DFT results

We ran r2SCAN on Ag2Ba3Pt7 (space group R-3m, rhombohedral) and found that its width of the hyperbolic region is 0.00 eV and its mean interband ε″ (800–2500 nm) is 22.
When Rb5Tl3O (Cmcm) is measured, the volume is 36.78 Å³/atom (273 K, diffraction). We ran r2SCAN on Rb5Tl3O (space group Cmcm) and found that its volume is 38 Å³ per atom.
When AlSn3Sr4 (space group Pmm2, orthorhombic) is calculated with r2SCAN, the formation energy from the elements is -0.7 eV/atom.
We ran r2SCAN+rVV10 on Cl4K6O (space group R-3c, rhombohedral) and found that its K-site V_zz is -3.20 ×10²¹ V/m², its K-site field-gradient asymmetry parameter is 0.45, its abs(C_Q) for K is 4.67 MHz, its highest NQR transition frequency for K is 2.41 MHz, its O-site V_zz is -0.40 ×10²¹ V/m² and its O-site field-gradient asymmetry parameter is 0.00.
We ran r2SCAN on AgInMg6 (space group P-6m2, hexagonal) and found that its width of the hyperbolic region is 0.00 eV and its mean interband ε″ (800–2500 nm) is 75.
When F5SrTl (space group C2/c, monoclinic) is calculated with r2SCAN, the m_h* normal to the bc plane is 1.0 m_e and the effective mass of holes in the b direction is 1.4 m_e.
We ran r2SCAN+rVV10 on Dy(H2PO2)3 (space group C2/m) and found that its Dy 5d electron count per atom (filled states) is 1.2, its mean energy of the filled dysprosium 5d states measured from the valence band edge is -3.33 eV, its H 1s electron count per atom (filled states) is 1.0, its mean energy of the filled hydrogen 1s states measured from the valence band edge is -3.94 eV, its P 3p electron count per atom (filled states) is 1.9 and its mean energy of the filled phosphorus 3p states measured from the valence band edge is -4.83 eV.
When O11UW3 (space group Pmma, orthorhombic) is calculated with r2SCAN+U, the abs(m_spin) on U (SOC) is 0.75 μ_B and the net spin magnetisation including spin-orbit coupling is 1.73 μB per formula unit.
We ran r2SCAN+U+rVV10 shifted to the HSE06 gap on CoF2O6S2 (space group P-3, trigonal) and found that its direct absorption edge (α = 1 μm⁻¹) is 6.07 eV, its calculated blueshift of the absorption onset from the bandgap is 1.16 eV, its direct absorption edge (α = 10 μm⁻¹) is 6.84 eV, its direct-transition absorption coefficient α(589 nm) is 0.00 per μm and its maximum theoretical PV efficiency for a 0.5-micrometer-thick absorber (direct absorption only) is 0.0 %.
We ran r2SCAN on CaCu3Ga2 (space group Cmcm, orthorhombic) and found that its Drude plasma energy ħΩ_p is 4.22 eV, its v_F,rms is 5.72 ×10⁵ m/s, its λ × ρ_0 is 17.1 ×10⁻¹⁶ Ω m², its lowest plasma frequency ω_p is 4.02 eV, its maximum Drude plasma frequency is 4.59 eV and its product of resistivity and electron mean free path along the most favourable axis is 15.4 ×10⁻¹⁶ Ω m².
We ran r2SCAN on Ca5CdCu2 (space group I4/mcm, tetragonal) and found that its electronic DOS at the Fermi energy is 0.65 per eV per atom.
When Pt3Rh3Sc2 (space group Pmmm, orthorhombic) is calculated with r2SCAN, the Fermi-level density of states g(E_F) in the presence of SOC is 0.72 per eV per atom and the cohesive energy including spin-orbit coupling is 5.80 eV/atom.
When Ba2F8Pb (space group Cm, monoclinic) is calculated with r2SCAN, the volume is 16 Å³ per atom.
When Sc3PdO (space group I4/mcm) is calculated with r2SCAN, the volume is 16 Å³ per atom.
We ran r2SCAN on BaCaLa2Pt (space group P4/mmm, tetragonal) and found that its ε′(633 nm) is -4.0 and its ε_2 at 633 nm is 15.
We ran r2SCAN+rVV10 on 121Sb Mössbauer spectroscopy of Bi2Sb2Sr5 (space group Cmce, orthorhombic) and found that its chemical isomer shift of antimony with respect to InSb is 0.71 mm/s, its Sb quadrupole coupling constant is -20.27 mm/s, its Sb-site V_zz is 46.2 ×10²¹ V/m² and its Sb-site field-gradient asymmetry parameter is 0.04.
We ran r2SCAN on GaPt8Zn2 (space group C2/m, monoclinic) and found that its reflectance at 450 nm is 59 %, its reflectance at 550 nm is 64 %, its reflectance at 633 nm is 65 % and its reflectance at 650 nm is 65 %.
We ran r2SCAN+rVV10 shifted to the HSE06 gap on MgInBr3 (space group Pnma) and found that its calculated blueshift of the absorption onset from the bandgap is 0.43 eV, its direct absorption edge (α = 10 μm⁻¹) is 3.73 eV, its direct-transition absorption coefficient α(589 nm) is 0.00 per μm and its maximum theoretical PV efficiency for a 0.5-micrometer-thick absorber (direct absorption only) is 5.0 %.
When Ni4Pt3Ti (space group I4/mmm, tetragonal) is calculated with r2SCAN, the average Bader volume per Ti atom is 8.9 Å3, the average Bader volume per Ni atom is 10.8 Å3 and the average Bader volume per Pt atom is 16.8 Å3.
When Ti3Mn3Ge2Si (space group P-62m) is calculated with r2SCAN, the average Bader volume per Ti atom is 11.0 Å3, the average Bader volume per Mn atom is 13.5 Å3, the average Bader volume per Ge atom is 21.2 Å3 and the average Bader volume per Si atom is 17.8 Å3.
We ran r2SCAN on B6ClO10Rb3 (space group R3m, rhombohedral) and found that its Rb-site V_zz is 4.15 ×10²¹ V/m², its Rb-site field-gradient asymmetry parameter is 0.06, its abs(C_Q) for Rb is 13.4 MHz, its highest NQR transition frequency for Rb is 6.71 MHz, its Cl-site V_zz is -0.76 ×10²¹ V/m² and its Cl-site field-gradient asymmetry parameter is 0.00.
When Al5IrSc (space group P4/mmm, tetragonal) is calculated with r2SCAN, the Sc-3d N(E_F) per eV per Sc atom is 0.54, the Ir-5d N(E_F) per eV per Ir atom is 0.27 and the Al-3p N(E_F) per eV per Al atom is 0.18.
We ran r2SCAN on K3NaBe2F8 (space group P-3m1) and found that its formation energy from the elements is -3.3 eV/atom.
We ran r2SCAN+rVV10 on Ag2EuSe4Sn (space group I222, orthorhombic) and found that its average Ag Bader charge is 0.29 e, its average Eu Bader charge is 1.53 e, its average Sn Bader charge is 1.26 e and its average Se Bader charge is -0.84 e.